First-principles data

HSE06 gives LaScO2Se in Cmcm, orthorhombic (under uniaxial strain of +2.4% in the [100] direction) a theoretical min. direct gap of 3.113 eV, an E(ε) − E(0) of 4.406 meV/atom and an applied uniaxial stress (σ > 0 for tension) of 3.429 GPa. SCAN+rVV10 gives orthorhombic barium disilicide (+1.5% equibiaxial strain in (010)) a theoretical min. direct gap of 1.237 eV. Experimentally, BaSi2 (Pnma) has a smallest direct gap of 1.39 eV (film, 500 nm, 295 K, direct absorption edge from photocurrent spectrum).